## KMnF4 [P-1]
r2SCAN+U+rVV10 results
volume: 14 Å³ per atom
expt.: KMnF4 (P21/c): volume 14.15 Å³/atom (293 K, diffraction)